La2FeRh3As4 (space group P-4m2)
functional: DFT (r2SCAN)
(ρλ)_max (worst transport axis): 89.2 ×10⁻¹⁶ Ω m²

Ba2YV3O11 (space group P2_1/c)
functional: DFT (r2SCAN)
hole effective mass along b: 4.7 m0
hole mass 2° off the c-axis: 8.8 m0
hole effective mass at 2 degrees from the direction perpendicular to the bc plane: 34 m0

Th7Ni3 (space group P6_3mc)
functional: DFT (r2SCAN)
V/N: 25.9 A^3/atom
experimental value: volume = 26.23 Å³/atom (diffraction)

Pb2HfTiO6 (space group I4mm)
functional: DFT (r2SCAN)
ab-plane effective electron mass: 0.73 m0
m_e* along c: 36 m0

Hf3Co2Au (space group P4/mmm)
functional: DFT (r2SCAN)
Fermi-level DOS including spin-orbit effects: 0.62 per eV per atom

Ti4CoRh3 (space group P4/mmm)
functional: DFT (r2SCAN)
volume-specific absorption cross-section σ_abs/V of a small sphere in H₂O (400–700 nm): 11 μm²/μm³
volume-specific absorption cross-section σ_abs/V of a small sphere in H₂O (700–1350 nm): 5.5 μm²/μm³

CaLa4As5 (space group Immm)
functional: r2SCAN+rVV10
lightness in the CIE L*a*b* color space: 59
CIE a*: -1
b* (CIELAB color): 1
chroma in the CIE L*a*b* colour space: 1

RbPb2Ta3O10 (space group P4/mmm)
functional: DFT (r2SCAN)
per-atom electron population of the occupied Ta(5d) states: 2.4
occupied Ta 5d band center relative to the valence band maximum: -3.93 eV
per-atom electron population of the occupied O(2p) states: 4.9
occupied O 2p band center relative to the valence band maximum: -2.57 eV

Sr3Ca3Ru4O14 (space group P1)
functional: DFT (r2SCAN)
elastic modulus c11: 223 GPa
elastic modulus c12: 141 GPa
elastic modulus c13: 104 GPa
elastic modulus c22: 226 GPa
elastic modulus c23: 129 GPa
elastic modulus c33: 259 GPa

tetragonal scheelite BVO
functional: DFT (r2SCAN)
size of the V NMR quadrupolar coupling C_Q: 5.32 MHz
maximum vanadium nuclear quadrupole resonance (NQR) frequency: 1.14 MHz
electric field gradient V_zz at O: -4.00 ×10²¹ V/m²
EFG asymmetry parameter η at the O site: 0.45
size of the O NMR quadrupolar coupling C_Q: 2.48 MHz
maximum oxygen nuclear quadrupole resonance (NQR) frequency: 0.717 MHz
experimental value: BiVO4 (C2/c): quadrupole coupling = 4.97 MHz (for V, for ⁵¹V, by solid-state nuclear magnetic resonance, on a polycrystal)

Sc2CoPt (space group Fm-3m)
functional: DFT (r2SCAN)
remark: metallic, and in good metals electrons carry most of the heat
ratio of bulk to shear moduli (K/G): 1.96
longitudinal speed of sound: 5.02 km/s
transverse sound velocity: 2.77 km/s
average acoustic velocity: 3.08 km/s
Debye temperature: 358 K
minimal lattice thermal conductivity (k_min): 0.89 W/(m K)

BaCa3Cu (space group Pm-3m)
functional: DFT (r2SCAN)
λ_dip (reflectance): 410 nm
R_min at the reflectivity dip: 36 %

Ba3Pd3Zn8 (space group Immm)
functional: DFT (r2SCAN)
formation enthalpy: -0.37 eV/atom

MgInAlO4 (space group P4_122)
functional: DFT (r2SCAN)
per-atom electron population of the occupied In(5s) states: 0.5
occupied In 5s band center relative to the valence band maximum: -4.65 eV
per-atom electron population of the occupied In(5p) states: 0.7
occupied In 5p band center relative to the valence band maximum: -3.01 eV
per-atom electron population of the occupied Al(3p) states: 0.7
occupied Al 3p band center relative to the valence band maximum: -3.38 eV

SrPtN (space group P4/mmm)
functional: DFT (r2SCAN)
size of the N NMR quadrupolar coupling C_Q: 0.391 MHz
maximum nitrogen nuclear quadrupole resonance (NQR) frequency: 0.293 MHz

CsCdPuCl6 (space group Imma)
functional: r2SCAN+U
mean atoms-in-molecules (AIM) charge on Cs: 0.93 e
mean atoms-in-molecules (AIM) charge on Cd: 1.25 e
mean atoms-in-molecules (AIM) charge on Pu: 2.08 e
mean atoms-in-molecules (AIM) charge on Cl: -0.71 e